* Hf₂Ni [I4/mcm, tetragonal]: vdW-DF-cx average DOS within approximately ±0.2 eV of the Fermi level 1.033 states/eV per atom
* silica (SiO₂) [C2, monoclinic], -0.8% isotropic strain within the (010) plane: SevenNet-0+D3(BJ) (machine-learned potential) (remark: without LO-TO splitting) highest Γ-point phonon frequency 1170 cm-1; vs expt.: unstrained SiO2 (P42/mnm): highest zone-centre phonon = 966.2 cm⁻¹ (Raman)
* RbRhSe2 [R-3m]: r²SCAN conduction-band effective mass 0.32 mₑ
* CdRh₂Zn [Fm3̄m, cubic]: HSE06 K_0 164 GPa
* Hf3Nb5Ru4 [I4/mmm], -2% uniaxial strain along [001]: HSE06 mean atomic volume 17.1 Å3/atom
* SrIrCuZn [R3m, rhombohedral], uniaxial strain ε = -1% along [11̄00]: r2SCAN+SOC average DOS within approximately ±0.2 eV of the Fermi level 0.422 states/eV per atom, average Fermi velocity 4.749 10⁵ m/s, energy relative to the unstrained structure 0.962 meV/atom, uniaxial stress σ (positive in tension) -1.428 GPa
* Ca₃SeC₃ [Cmmm, orthorhombic], uniaxial strain ε = +0.5% along [010]: vdW-DF-C09 energy relative to the unstrained structure 0.253 meV/atom, uniaxial stress σ (positive in tension) 0.801 GPa
* ZrPtGa [P6₃/mmc, hexagonal], uniaxial strain ε = +1.5% along [112̄0]: PBEsol minimum optical phonon frequency ω_min at the Γ point (imaginary modes negative) 65.62 cm-1
* Bi₂OS₂ [P4/nmm, tetragonal]: HSE06+D3 lattice parameter a 3.927 angstrom, unit-cell parameter c 13.97 angstrom, volumetric mass density 7.677 g/cm^3, average nearest-neighbor distance 2.488 angstrom, shortest S nearest-neighbour distance 2.491 angstrom, longest S–neighbour distance in the first coordination sphere 2.802 angstrom; vs expt.: a = 3.961, c = 13.802 Å (tetragonal layered, CeOBiS2 type, 300 K, synchrotron powder XRD)
* TiRh2Ge2 [I4/mmm], +3% biaxial strain in the (001) plane, other dimensions held: TM average DOS within approximately ±0.2 eV of the Fermi level 0.679 states/eV per atom
* CaSbO₂Cl [P2₁/m, monoclinic], under biaxial strain of +2% in the (001) plane, other dimensions fixed: PBEsol calculated E_g^dir 3.735 eV
* Sc2SSe2 [Immm], at 2 GPa: HSE06 calculated bandgap energy 1.13 eV